First-principles data

When WTe2 (Pmn21) is measured, the band gap is 0.07 eV (nanostructure, 1 layer, micro-focus laser ARPES at 30-40 K). With HSE06 hybrid DFT, we obtain for titanium at the tungsten position (Ti_W) in 2H-tungsten telluride (5.56% Ti) a theoretical max. energy gap near EF of 0.746 eV and a maximum site-projected spin moment of 0.253 μ_B.

Calculations on Bi substituting for Sn in Ruddlesden-Popper Ba2SnO4 (I4/mmm) (1 in 5) with DD-RSH-CAM (remark: doubtful) yield a theoretical max. energy gap near EF of 2.175 eV.